Mn3Fe4 [C2/m] | HISS | net magnetic moment 3.12 μB/atom
Rh2Mg2Si [P4/mbm], neutral V_Rh, 40-atom simulation cell, with respect to the elemental phases | optB88-vdW (remark: doubtful: it includes the strain energy of another functional's geometry) | formation energy 1.92 eV
(100)-oriented MnGe4Se5 surface [I4], 8.7 Å thick | DFT (LDA) | ionization energy 4.32 eV
AgLiCdSiS4 [I-4] | DFT (r2SCAN) | formation energy -0.86 eV/atom
Co7Zr4Ge6 [Im-3m], Mn_Zr, dopant: Mn, 25% | PBEsol+DMFT | largest lasting moment of a d shell in the paramagnet 3.509 μB | largest instantaneous moment of a d shell 3.670 μB
InPd6Hf [P4/mmm] | hybrid DFT (HSE06) (remark: doubtful: the average over energy may be far from the value at the Fermi level itself, and can even change the other way) | density of states within about 0.4 eV of the Fermi level 0.205 states/eV per atom
orthorhombic Ga2Se3 [Imm2], Cd substituting for Ga, 1 in 18 | DFT (LDA) | substitution energy 0.59 eV
(110)-oriented Al3Fe4Ta surface [P4/mmm], 6.2 Å thick | DFT (PBEsol) | surface energy 2.51 J/m2
VTa2O6 [C2/m] | Hartree-Fock | net magnetic moment 0.33 μB/atom
GaNi7As2 [I4/mmm], Si_As, 1 of 10 replaced | hybrid DFT (HSE06) | density of states within about 0.4 eV of the Fermi level 0.276 states/eV per atom
Ag3CuAl2 [P4mm], (110) surface, 6.4 Å film | hybrid DFT (HSE06) (remark: doubtful: it includes the strain energy of another functional's geometry) | surface energy 0.99 J/m2
Pt2IrY3Mg3 [P-62m] | DFT (r2SCAN) | volume 21.0 Å³/atom
(101)-oriented AlHf4P surface [P4/mcc], 6.1 Å thick | DFT (r2SCAN) | surface energy 2.07 J/m2
NbHfCN [P3m1], neutral V_Nb (next to 3 C and 3 N), supercell size: 32 atoms | DFT (r2SCAN) | mean outward shift of the defect site's first shell of neighbours 0.088 Å | largest shift of a host atom 0.123 Å
Al2PdPtLa [P4/nmm] | DFT (r2SCAN) | lattice constant a 4.419 Å | lattice constant c 10.03 Å
(11-20)-oriented In2IrBa surface [R3m], 4.7 Å thick | DFT (r2SCAN) | density of states within about 0.2 eV of the Fermi level 0.758 states/eV per atom
monoclinic lanthanum orthoniobate, Cd_La, 1 of 4 replaced | r2SCAN+D3(BJ) | computed widest gap near the Fermi level 4.067 eV | computed gap between filled and empty levels 0.000 eV; vs experiment: undoped LaNbO4 (monoclinic fergusonite, C2/c): band gap = 4.35 eV (powder, UV-vis diffuse reflectance)
SnBe3Ru8Cr4 [Pm-3m] | DFT (PBEsol) | net magnetic moment 0.16 μB/atom
Cu2HgSiSeTe3 [Cm], (010) surface, 8.5 Å film | hybrid DFT (HSE06) (remark: doubtful: the cells may differ in a second way, such as a distortion that only some of them made, so their differences needn't come from the stated change) | electron affinity 4.17 eV
(010)-oriented Zn5S3Se2 surface [Imm2], 9.7 Å thick | MACE-MPA-0 (machine-learned potential) | surface energy 0.44 J/m2
Al6Ni3Co2Ru [Pmm2], neutral V_Ni (next to 8 Al, 2 Co, 3 Ni and 1 Ru), supercell size: 24 atoms | hybrid DFT (HSE06) | density of states within about 0.4 eV of the Fermi level 0.270 states/eV per atom | spin polarisation near the Fermi level -1.19 %
Pd3As [P1] | MS1 | density of states within about 0.4 eV of the Fermi level 0.423 states/eV per atom
IrNi2Sb6 [P-31m], (11-20) surface, 9.9 Å film | hybrid DFT (HSE06) (remark: doubtful: it includes the strain energy of another functional's geometry) | surface energy 1.13 J/m2
(10-10)-oriented Cu2Au7 surface [P-62m], 20.0 Å thick | vdW-DF-cx | work function 5.23 eV
Zn6S2Se3Te [P-4m2], neutral V_Zn (site 3 of 3), 24-atom simulation cell, with respect to the elemental phases | DFT (PBEsol) | formation energy 3.47 eV
(100)-oriented Cu2GeSSe2 surface [Cmc21], 17.3 Å thick | hybrid DFT (HSE06) | mean distance to the nearest neighbour 2.301 Å | distance between the film's outermost nuclei 15.67 Å | shortest distance between two atoms 2.255 Å
Rh6TiHf [P4/mmm], Na_Hf, 1 of 4 replaced | PET-OMat-S (machine-learned potential) | substitution energy 4.47 eV
Cd5HgS3Se3 [Cm], neutral Hg-on-Cd antisite (site 2 of 5), 36-atom cell, from the pure elements | r2SCAN+SOC (remark: doubtful: it includes the strain energy of another functional's geometry) | formation energy 1.12 eV
Nb5B2P [I4/mcm], Se_P, dopant: Se, 12.5% | hybrid DFT (HSE06) | density of states within about 0.4 eV of the Fermi level 0.213 states/eV per atom
Zr3C2O [C2/m], F_O, 1 of 6 replaced | r2SCAN+rVV10 | density of states within about 0.4 eV of the Fermi level 0.258 states/eV per atom
(110)-oriented AuPtCa2 surface [P21/m], 10.2 Å thick | SCAN+rVV10 | work function 4.07 eV
Al2SiS [I-42d], Se_S, dopant: Se, 25% | DD-r2SCANH | computed widest gap near the Fermi level 1.918 eV | computed gap between filled and empty levels 1.918 eV